DFT results

polar orthorhombic hafnia in Pca21, No. 29
functional: r2SCAN
lattice constant a: 5.247 Å
lattice constant b: 5.030 Å
lattice constant c: 5.059 Å
density: 10.47 g/cm³
mean distance to the nearest neighbour: 2.060 Å
shortest distance from Hf to another atom: 2.032 Å
lab value: HfO2 (phase not stated): density 10.2 g/cm³

NbNi5 in F-43m, No. 216, under an applied pressure of 6 GPa
functional: r2SCAN
lattice constant a: 6.476 Å
density: 9.447 g/cm³
mean distance to the nearest neighbour: 2.414 Å
shortest distance from Nb to its first shell of neighbours: 2.686 Å
longest distance from Nb to its first shell of neighbours: 2.804 Å
change in volume: -2.393 %

Bi4O7 in P-1, No. 2, +2% (001) biaxial strain
functional: r2SCAN
lattice constant a: 6.903 Å
lattice constant b: 7.150 Å
lattice constant c: 7.750 Å
density: 8.912 g/cm³
mean distance to the nearest neighbour: 2.127 Å
shortest distance from O to its first shell of neighbours: 2.069 Å
lab value: Bi4O7 (P-1): a = 6.725, b = 6.995, c = 7.796 Å (295 K, synchrotron and neutron powder diffraction, on the paper's own axes)

cesium silver bismuth bromide (Cs2AgBiBr6) in Fm-3m, No. 225, under an applied pressure of 2 GPa
functional: HSE06
lattice constant a: 11.13 Å
density: 5.117 g/cm³
mean distance to the nearest neighbour: 2.998 Å
shortest distance from Bi to its first shell of neighbours: 2.808 Å
longest distance from Bi to its first shell of neighbours: 2.808 Å
change in volume: -7.271 %
lab value: Cs2AgBiBr6 (cubic double perovskite, Fm-3m) at ambient pressure: a = 11.27 Å (single crystal, single-crystal X-ray diffraction)

NbGa in Cmcm, No. 63, -0.5% (010) biaxial strain
functional: r2SCAN
lattice constant a: 3.525 Å
lattice constant b: 9.960 Å
lattice constant c: 3.729 Å
density: 8.252 g/cm³
mean distance to the nearest neighbour: 2.537 Å
shortest distance from Nb to its first shell of neighbours: 2.639 Å

Te2P2Se in C2/m, No. 12
functional: r2SCAN+D3(BJ)
lattice constant a: 6.599 Å
lattice constant b: 3.806 Å
lattice constant c: 9.899 Å
density: 5.428 g/cm³
mean distance to the nearest neighbour: 2.695 Å
mean distance from P to its 6 nearest neighbours: 2.702 Å

In2B2PAs3 in Cm, No. 8
functional: r2SCAN
lattice constant a: 13.73 Å
lattice constant b: 3.757 Å
lattice constant c: 6.754 Å
density: 5.342 g/cm³
mean distance to the nearest neighbour: 2.215 Å
β of the conventional cell: 115.2 °

HfAu4 in I4/m, No. 87, -0.5% uniaxial strain parallel to [001]
functional: r2SCAN
lattice constant a: 6.671 Å
lattice constant c: 4.004 Å
density: 18.01 g/cm³
mean distance to the nearest neighbour: 2.850 Å
shortest distance from Hf to its first shell of neighbours: 2.894 Å
longest distance from Hf to its first shell of neighbours: 2.964 Å

BaMg2As2O8 in R-3, No. 148, under an applied pressure of 3 GPa
functional: r2SCAN
lattice constant a: 4.979 Å
lattice constant c: 22.50 Å
density: 4.782 g/cm³
mean distance to the nearest neighbour: 1.832 Å
shortest distance from Mg to its first shell of neighbours: 2.040 Å
longest distance from Mg to its first shell of neighbours: 2.070 Å

Sn6SiO8 in F-43m
functional: r2SCAN
lattice constant a: 10.36 Å
density: 5.190 g/cm³
mean distance to the nearest neighbour: 1.938 Å

NbCo3Al2 in P4/mmm, No. 123
functional: r2SCAN
lattice constant a: 2.782 Å
lattice constant c: 9.400 Å
density: 7.386 g/cm³
mean distance to the nearest neighbour: 2.475 Å
shortest distance from Nb to its first shell of neighbours: 2.678 Å
longest distance from Nb to its first shell of neighbours: 2.782 Å

Ti3NbRu4 in Pmmm, No. 47
functional: r2SCAN
lattice constant a: 3.091 Å
lattice constant b: 4.374 Å
lattice constant c: 8.734 Å
density: 9.010 g/cm³
mean distance to the nearest neighbour: 2.655 Å

CaMg2P2 in P-3m1, -1.2% uniaxial strain along [0001]
functional: r2SCAN
lattice constant a: 4.237 Å
lattice constant c: 6.868 Å
density: 2.342 g/cm³
mean distance to the nearest neighbour: 2.651 Å
shortest distance from Ca to its first shell of neighbours: 3.002 Å
longest distance from Ca to its first shell of neighbours: 3.002 Å

aluminum diboride (AlB2) in P6/mmm, No. 191, +0.5% uniaxial strain parallel to [0001]
functional: r2SCAN
lattice constant a: 2.995 Å
lattice constant c: 3.278 Å
density: 3.171 g/cm³
mean distance to the nearest neighbour: 1.947 Å
shortest distance from B to its first shell of neighbours: 1.729 Å
longest distance from B to its first shell of neighbours: 1.729 Å
lab value: unstrained AlB2 (C32, P6/mmm): a = 3.01, c = 3.25 Å; unstrained AlB2 (hexagonal, P6/mmm): density 3.19 g/cm³ (X-ray)

GaBAs2 in P3m1, No. 156, +1.2% (0001) biaxial strain
functional: r2SCAN
lattice constant a: 3.720 Å
lattice constant c: 6.163 Å
density: 5.178 g/cm³
mean distance to the nearest neighbour: 2.196 Å
shortest distance from B to its first shell of neighbours: 2.089 Å
longest distance from B to its first shell of neighbours: 2.246 Å

AgTlTe in Pnma, No. 62, +1.6% (001) biaxial strain
functional: HSE06
lattice constant a: 8.893 Å
lattice constant b: 4.991 Å
lattice constant c: 7.844 Å
density: 8.392 g/cm³
mean distance to the nearest neighbour: 3.018 Å
shortest distance from Te to its first shell of neighbours: 2.823 Å
lab value: AgTlTe (Pnma): a = 8.775, b = 4.867, c = 7.763 Å (diffraction, on the paper's own axes)

CsTlO2 in R-3m, -2.25% biaxial strain in the (0001) plane
functional: r2SCAN
lattice constant a: 3.471 Å
lattice constant c: 20.39 Å
density: 8.643 g/cm³
mean distance to the nearest neighbour: 2.492 Å
shortest distance from Tl to its first shell of neighbours: 2.326 Å
longest distance from Tl to its first shell of neighbours: 2.326 Å
lab value: unstrained CsTlO2 (α-NaFeO2 type, R-3m): a = 3.39, c = 20.8 Å

InGa2AlAs4 in R3m, No. 160
functional: r2SCAN
lattice constant a: 4.086 Å
lattice constant c: 40.16 Å
density: 4.985 g/cm³
mean distance to the nearest neighbour: 2.473 Å

3R delafossite YCuO2, +2% (11-20) biaxial strain
functional: r2SCAN
lattice constant a: 3.572 Å
lattice constant c: 17.34 Å
density: 4.884 g/cm³
mean distance to the nearest neighbour: 1.948 Å
shortest distance from Y to its first shell of neighbours: 2.291 Å
longest distance from Y to its first shell of neighbours: 2.322 Å
lab value: unstrained YCuO2 (delafossite, R-3m): a = 3.533, c = 17.136 Å

LuH2S2Cl in P21/m, No. 11
functional: r2SCAN
lattice constant a: 7.462 Å
lattice constant b: 3.777 Å
lattice constant c: 7.920 Å
density: 4.219 g/cm³
mean distance to the nearest neighbour: 1.803 Å
β of the conventional cell: 102.8 °

MgCd3S4 in R3m, No. 160
functional: r2SCAN
lattice constant a: 4.119 Å
lattice constant c: 40.35 Å
density: 4.116 g/cm³
mean distance to the nearest neighbour: 2.508 Å

CsNaMoCl6 in P312, +1.2% biaxial strain in the (0001) plane
functional: r2SCAN
lattice constant a: 6.912 Å
lattice constant c: 7.523 Å
density: 2.478 g/cm³
mean distance to the nearest neighbour: 2.563 Å
shortest distance from Na to its first shell of neighbours: 2.812 Å
longest distance from Na to its first shell of neighbours: 2.812 Å

PtSe in P42/mmc, No. 131
functional: r2SCAN
lattice constant a: 3.669 Å
lattice constant c: 6.432 Å
density: 10.51 g/cm³
mean distance to the nearest neighbour: 2.440 Å
mean distance from Se to its 4 nearest neighbours: 2.440 Å

LaOs2Al2B in P4/mmm, No. 123
functional: r2SCAN
lattice constant a: 4.231 Å
lattice constant c: 5.653 Å
density: 9.585 g/cm³
mean distance to the nearest neighbour: 2.383 Å
lab value: a = 4.207, c = 5.634 Å (single crystal)